Computed values

We ran revPBE+D3(BJ) on 2H-copper indium oxide (P63/mmc, No. 194) and found that its volume is 13.9 Å³ per atom. Measurements on CuInO2 (R-3m) find a volume of 13.60 Å³/atom (diffraction).
When theta-alumina is calculated with GW (G0W0 from PBEsol), the theoretical smallest direct gap is 7.342 eV. As measured, Al2O3 (α, R-3c) has a band gap of 8.8 eV (direct).
When Ru5CuAl6 (Cmmm, No. 65) (-3.6% uniaxial strain along [001]) is calculated with PBEsol, the volume is 13.0 Å³ per atom.
We ran PBEsol on Ac3Ge (P63/mmc) (on the lattice of Ac3Si) (remark: doubtful) and found that its density of states within about 0.2 eV of the Fermi level is 1.052 states/eV per atom.